Computed values

NbTiPb2O6 (P4/mmm) / SevenNet-0 (machine-learned potential) / mean atomic volume: 13.3 A^3/atom
rhombohedral lanthanum ferrite (R-3c), FM / GGA-PBE / mean atomic volume: 11.9 A^3/atom; vs experimental value: LaFeO3 (Pnma): volume = 12.11 Å³/atom (diffraction)
Ni3Gd3Sb4 (Fdd2) / PBE+U / mean atomic volume: 21.8 A^3/atom
PtTiSi2 (Pmn21), (100) in-plane biaxial strain of -1% / PET-MAD-S 1.6 (machine-learned potential) / mean atomic volume: 14.2 A^3/atom
Nb3TaN4 (C2/m), at 5 GPa / r²SCAN / mean atomic volume: 10.6 A^3/atom
V2YSbO6 (R3) / PBE+U / mean atomic volume: 12.6 A^3/atom
CrLaGe3 (P63/mmc), (10-10) in-plane biaxial strain of -3% / GGA-PBEsol / mean atomic volume: 17.6 A^3/atom; vs experimental value: unstrained CrLaGe3 (P63/mmc): volume = 19.20 Å³/atom (295 K, diffraction)
Ga3Sc2YN6 (Cm) / GGA-PBEsol / mean atomic volume: 11.1 A^3/atom
Ti3Al5 (Pmmm), +2% biaxial strain in the (010) plane / PET-MAD-S 1.6 (machine-learned potential) / mean atomic volume: 16.2 A^3/atom
GaIn2PAs2 (Imm2) / SevenNet-0 (machine-learned potential) / mean atomic volume: 26.3 A^3/atom
SnSi7C8 (Pm) / GFN1-xTB (tight binding) / mean atomic volume: 11.5 A^3/atom
MoV2NbS6 (R3), (0001) in-plane biaxial strain of +0.5% / BLYP (remark: doubtful: it relaxed to a cell whose proportions differ from the given one's by over 8%) / mean atomic volume: 18.7 A^3/atom
AlGa3O6 (R32), R32-type order, 38% pairs of dissimilar atoms / GGA-PBE / mean atomic volume: 9.8 A^3/atom
GdAs (Fm-3m) / SevenNet-0 (machine-learned potential) / mean atomic volume: 25.6 A^3/atom; vs experimental value: volume = 25.08 Å³/atom (diffraction)
MoVTiN3 (P3m1), at 1.5 GPa / GGA-PBE / mean atomic volume: 9.4 A^3/atom
BAlP2 (P3m1) / GGA-PBE / mean atomic volume: 16.1 A^3/atom